MgLi<sub>2</sub>SiTe<sub>4</sub> (space group I-42m) / r²SCANh / theoretical minimum direct energy gap: 2.372 eV
Ruddlesden-Popper Ba2ZrO4 (space group I4/mmm) / HSE06 hybrid DFT / theoretical minimum direct energy gap: 4.809 eV / polycrystalline shear modulus in the Voigt-Reuss-Hill approximation: 60.55 GPa / VRH-averaged elastic modulus E: 154.8 GPa / single-crystal elastic constant C11: 227.6 GPa / single-crystal elastic constant C12: 57.40 GPa / single-crystal elastic constant C13: 70.88 GPa
beta-acetonitrile (C$_{2}$H$_{3}$N), external pressure of 1 GPa / GW (G0W0 from PBEsol) / theoretical minimum direct energy gap: 10.36 eV
In$_{2}$Al$_{3}$AuSe$_{8}$ (space group P$\bar{4}$) / evGW0@r²SCAN / theoretical minimum direct energy gap: 1.820 eV / median of the energy distribution of optical transitions: 6.269 eV
rhombohedral BiAlO3 (space group R3c), -1.2% uniaxial strain along [11-20] / DSH / theoretical minimum direct energy gap: 4.902 eV
Ti$_{3}$Sr$_{2}$BaO$_{9}$ (space group P$\bar{3}$m1), +2.4% strain along [11$\bar{2}$0], no Poisson relaxation / DFT (PBEsol) / theoretical minimum direct energy gap: 1.937 eV
WMo2Te6 (space group P-6m2) / DFT-LDA / theoretical minimum direct energy gap: 0.916 eV
Ba2TiSnO6 (space group P4/mmm), +1.5% uniaxial strain along [001] / r2SCAN meta-GGA / theoretical minimum direct energy gap: 2.477 eV
Pb$_{3}$MgS$_{2}$SeTe (space group I4mm), -0.8% strain applied along the [110] axis / HSE06 hybrid DFT / theoretical minimum direct energy gap: 1.294 eV / median of the energy distribution of optical transitions: 3.647 eV
lead molybdate (PbMoO$_{4}$) (space group I4$_{1}$/a), external pressure of 16 GPa / DSH / theoretical minimum direct energy gap: 3.099 eV
BiAgCa$_{2}$Se$_{4}$ (space group P2/m) / sX-LDA / theoretical minimum direct energy gap: 1.430 eV
Ca3SiO (space group Imma) / DFT (PBEsol) (remark: doubtful: the gap is so narrow that the bands may be crossed or inverted) / theoretical minimum direct energy gap: 0.042 eV [expt.: band gap 0.87 eV (powder, diffuse reflectance)]